[TPSSh] GaS in R3̄m, #166, -1% uniaxial strain along [0001]: calculated min. direct gap = 2.369 eV [measured: GaS (3-layer polytype, R-3m): band gap 2.55 eV (film, room-temperature photoluminescence)]
[HSE06 hybrid DFT] Ti₄GaC₂S in P6̄m2, #187: calculated band gap E_g = 0.00 eV